DFT results

NiCoHfSi$_{2}$ (No. 119) was studied in PET-MAD-S 1.6 (machine-learned potential), where its volume per atom equals 13.2 Å³ per atom.
ZrHfMg$_{4}$O$_{8}$ (No. 12) (lattice fixed to that of Mg$_{4}$HfTiO$_{8}$) was studied in rVV10, where its electron effective mass equals 1.02 m₀.
Bi$_{2}$ScLaO$_{6}$ (No. 146) was studied in SevenNet-0+D3(BJ) (machine-learned potential) (remark: without LO-TO splitting), where its highest Γ-point phonon frequency equals 562 1/cm.
α-iron was studied in PBE, where its volume per atom equals 11.5 Å³ per atom. In experiments on it, the volume is 11.84 Å³/atom (diffraction).
NbScBa$_{2}$O$_{6}$ (No. 123) (uniaxial [110] strain of +1%) was studied in B3LYP, where its calculated electronic band gap equals 2.13 eV.
double perovskite strontium magnesium tungstate (No. 87) (uniaxial [001] strain of -0.5%) was studied in LDA, where its calculated electronic band gap equals 3.02 eV. Experimentally, unstrained Sr2MgWO6 (I4/m) has an optical gap of 3.6 eV (at room temperature, from the onset of optical absorption).
Within PET-OMAD-S (machine-learned potential), Sn$_{2}$SiGe$_{3}$N$_{8}$ (No. 8) is found to have a volume per atom of 10.7 Å³ per atom.
Sc2GaN3 (I4/mmm) was studied in PBEsol (remark: without LO-TO splitting), where its highest Γ-point phonon frequency equals 647 1/cm.
Within MACE-MPA-0 (machine-learned potential), Sr$_{2}$OI$_{2}$ (No. 72) ((100) plane strained biaxially by +1%, remaining dimensions unchanged) is found to have a total energy per atom referenced to zero strain of 1.285 meV/atom and an average in-plane stress (tensile positive) of 0.611 GPa.
CoAgSn8 (C222) was studied in PBEsol, where its electronic DOS in a window of about ±0.2 eV centered on the Fermi energy equals 0.390 states/eV per atom.
Within GW (G0W0@PBE), rhombohedral lead zirconate (No. 160) is found to have a calculated min. direct gap of 3.793 eV.
Within PW91, D022-ordered Ni$_{3}$Cr (under an applied pressure of 6 GPa) is found to have a net spin moment of 0.29 μB per atom.
ZnLa$_{4}$CaSe$_{8}$ (No. 82) was studied in PET-OMat-S (machine-learned potential) (remark: without LO-TO splitting), where its highest Γ-point phonon frequency equals 192 1/cm.
In$_{2}$TeSe (No. 160) was studied in PBE+D4, where its elastic tensor component C$_{44}$ equals 10.69 GPa and its Poisson's ratio ν$_{H}$ in the Hill approximation equals 0.278.
CuCo$_{5}$ (No. 164) (-1.6% (0001) biaxial strain) was studied in MACE-MPA-0 (machine-learned potential), where its volume per atom equals 10.8 Å³ per atom.
An atomically thin sheet of CaCdCl$_{4}$ was studied in rSCAN, where its electron affinity equals 3.88 eV.
Within r2SCAN, Fe$_{2}$BaPAs (No. 107) is found to have a volume per atom of 18.6 Å³ per atom.
Within SevenNet-l3i5 (machine-learned potential), tetragonal GeS2 (I-42d) is found to have a volume per atom of 25.3 Å³ per atom. Experimentally, it has a volume of 22.88 Å³/atom (diffraction).
Within Stillinger-Weber (force field), zinc sulfide (No. 186) (initialized in form 1 of P63mc) is found to have a volume per atom of 19.8 Å³ per atom. In experiments on it, the volume is 19.78 Å³/atom (16-layer polytype, diffraction).
Within optB88-vdW, perovskite-type rubidium niobate (No. 38) is found to have a volume per atom of 13.9 Å³ per atom. In the lab, it shows a volume of 13.63 Å³/atom (300 K, diffraction).
high quartz (silica) (uniaxial [1$\bar{1}$00] strain of -0.75%) was studied in HSE06, where its calculated electronic band gap equals 7.51 eV. Experiment gives unstrained SiO2 (phase not stated) a band gap of 9.0 eV (300 K).
Ni$_{5}$La$_{2}$B$_{2}$ (No. 166) was studied in PBE, where its lattice parameter a equals 5.276 Å and its c-axis lattice parameter equals 30.31 Å.
Within PBEsol, Si$_{3}$Sb$_{4}$ (No. 176) (uniaxial [1$\bar{1}$00] strain of -3%) is found to have a c-axis lattice parameter of 4.365 Å, a crystal density of 4.370 g/cm³, a ⟨d$_{NN}$⟩ of 2.615 Å, a smallest first-neighbour distance of silicon of 2.596 Å, a distance from Si to its farthest first-shell neighbor of 2.667 Å and a mean transverse strain ε$_{trans}$ of 0.855 %.
Within MACE-MPA-0 (machine-learned potential), Ti$_{3}$TaSi$_{3}$Ge (No. 25) is found to have a volume per atom of 15.3 Å³ per atom.